| Compound | Space group | Case | expt. | Theory | Remark | Result |
|---|---|---|---|---|---|---|
| hexagonal MoNbSe4 | P-6m2, No. 187 | - | - | PBE+D3(BJ) | - | formation energy -0.8 eV/atom |
| InS | - | nanosheet, on the lattice of InSe | - | HSE06@PBE | - | electron affinity 3.7 eV |
| trigonal GeSi5 | P3m1, No. 156 | at 1 GPa | - | PBE | - | lowest optical phonon at the zone centre (negative if imaginary) 60.77 cm⁻¹ |
| Mn3Co3Pt2 | P4mm | +2.4% uniaxial strain along [110], other dimensions held | - | PBE | not the ground state | mean distance to the nearest neighbour 2.586 Å; shortest distance from Mn to its first shell of neighbours 2.604 Å; longest distance from Mn to its first shell of neighbours 2.849 Å |
| rhombohedral Al2Zr5C3 | R-3m, No. 166 | +0.8% biaxial strain in the (11-20) plane | - | PBEsol | - | lattice constant c 51.84 Å; density 5.538 g/cm³; mean distance to the nearest neighbour 2.429 Å; shortest distance from C to its first shell of neighbours 2.240 Å; longest distance from C to its first shell of neighbours 2.381 Å; strain normal to the (11-20) plane -0.380 % |
| Ga3AlAs3Sb | Pmm2 | - | - | PET-OMAD-S (machine-learned potential) | - | formation energy -0.3 eV/atom |
| orthorhombic CaGe2 | Cmmm, No. 65 | - | - | revTPSS | - | formation energy -0.5 eV/atom |
| IF3 | Cmc21 | - | - | rev-vdW-DF2 | - | electron effective mass 2.88 m_e |
| Pb2Ge2SeTe3 | Pmmm | - | - | MACE-MPA-0 (machine-learned potential) | - | bulk modulus 45 GPa |
| Au3Al | Pm-3m | on the lattice of Au3Mg | - | PBE | - | density of states within about 0.2 eV of the Fermi level 0.337 states/eV per atom; mean Fermi velocity 10.71 10⁵ m/s; shear modulus (Hill average) 18.33 GPa; Young's modulus (Hill average) 52.15 GPa; elastic constant C11 125.8 GPa; elastic constant C12 105.2 GPa |
| orthorhombic VGaO4 | Cmmm, No. 65 | on the lattice of AlVO4 | - | LAK | - | electron effective mass 0.88 m_e |
| rhombohedral SnCdO3 | R3c, No. 161 | - | - | PBEsol | - | formation energy -1.5 eV/atom |
| wurtzite SiGe | - | - | - | GFN1-xTB (tight binding) | - | bulk modulus 76 GPa |
| rhombohedral VBiSnTe4 | R3m, No. 160 | - | - | rev-vdW-DF2 | - | density of states within about 0.2 eV of the Fermi level 0.513 states/eV per atom; spin polarisation near the Fermi level 87.53 %; largest spin moment on one atom 2.155 μB |
| trigonal Al3In3N4P2 | P3m1, No. 156 | - | - | PET-OMAD-S (machine-learned potential) | without LO-TO splitting | highest zone-center phonon 734 cm-1 |
| tetragonal Zr2CaPbO6 | P4/mmm, No. 123 | - | - | r2SCAN | doubtful | hole mass (harmonic mean over directions) 1.809 m_e |
| SrPbTiSnO6 | P42/mmc | - | - | MACE-MPA-0 (machine-learned potential) | - | transverse speed of sound in a polycrystal 3.510 km/s; elastic Debye temperature 492.8 K |
| ReO3-type WO3 | - | -3% uniaxial strain along [001] | - | vdW-DF-cx | - | energy relative to the unstrained cell 28.47 meV/atom; uniaxial stress, positive in tension -22.81 GPa |
| PdTe2 | P-3m1 | +0.8% biaxial strain in the (0001) plane | unstrained PdTe2 (P-3m1): volume 23.90 Å³/atom (113 K, diffraction) | PBEsol | - | volume 24 Å³/atom |
| tetragonal HgCs2F4 | I4/mmm, No. 139 | at 2 GPa | - | PBEsol | - | computed band gap 1.8 eV |
| hcp Pt | - | - | - | PBE | - | mean Fermi velocity 3.439 10⁵ m/s |
| rhombohedral SnGe2Si2 | R3m, No. 160 | -1.2% biaxial strain in the (0001) plane | - | GFN1-xTB (tight binding) | - | volume 24 Å³/atom |
| rhombohedral CuAgBr2 | R-3m, No. 166 | - | - | HSE06+D3(BJ) | - | computed band gap 1.8 eV |
| In2NP | P3m1 | +0.8% uniaxial strain along [1-100] | - | PBEsol | - | density of states within about 0.2 eV of the Fermi level 0.125 states/eV per atom; energy relative to the unstrained cell 0.300 meV/atom; uniaxial stress, positive in tension 0.639 GPa |